| Crystal | Space group | Case | Functional | Average volume per atom [A^3/atom] | experiment |
|---|---|---|---|---|---|
| TaAgCs2Se4 | Fddd, #70 | - | PBEsol | 34 | - |
| A15 AuV3 | - | +1.6% biaxial strain in the (110) plane | LDA | 14 | unstrained AuV3 (Pm-3m): volume = 15.57 Å³/atom (diffraction) |
| CuW | P4/mmm, #123 | - | LDA | 13 | - |
| GaLiS2 | I-42d, #122 | - | PBEsol | 20 | GaLiS2 (Pna21): volume = 19.90 Å³/atom (diffraction) |
| 2H-SiC | - | -0.5% uniaxial strain along [11-20] | Tersoff (force field) | 10 | unstrained SiC (P63mc): volume = 10.34 Å³/atom (diffraction) |
| WVCN | P3m1, #156 | -0.8% uniaxial strain along [11-20] | PBEsol | 9 | - |
| TaSrO3 | P4/mbm, #127 | - | r2SCAN+D3(BJ)-ATM | 13 | - |
| TiNa2Cs2Te4 | C222, #21 | - | PET-MAD-S 1.6+D3(BJ) (machine-learned potential) | 41 | - |